How well do first-principles methods describe Ga2Sn2S5 (Pna21)?

### Volume
| source | value | notes |
|---|---|---|
| lab | 23.33 Å³/atom | diffraction |
| DFT-LDA | 21.97 Å³/atom | calculated |
| revPBE | 26.49 Å³/atom | calculated |
| DFT (PBEsol) | 22.88 Å³/atom | calculated |
| revPBE+D3 | 22.37 Å³/atom | calculated |
| PBE0 | 24.43 Å³/atom | calculated |
| optB86b-vdW | 23.47 Å³/atom | calculated |
| rev-vdW-DF2 | 23.64 Å³/atom | calculated |
| DFT (PBE) | 24.99 Å³/atom | calculated |
| r2SCAN+D4 | 23.92 Å³/atom | calculated |
| SCAN | 23.89 Å³/atom | calculated |
| B3LYP | 26.74 Å³/atom | calculated |
| r2SCAN0 | 24.11 Å³/atom | calculated |
| HSE06 hybrid DFT | 24.47 Å³/atom | calculated |
| HSEsol | 23.09 Å³/atom | calculated |

### Density
| source | value | notes |
|---|---|---|
| lab | 4.23 g/cm³ | orthorhombic, from X-ray cell |
| lab | 4.25 g/cm³ | orthorhombic, calculated from X-ray cell |
| lab | 4.241 g/cm³ | orthorhombic, from X-ray cell |
| lab | 4.3 g/cm³ | orthorhombic, experimental |
| r2SCAN meta-GGA | 4.09 g/cm³ | calculated |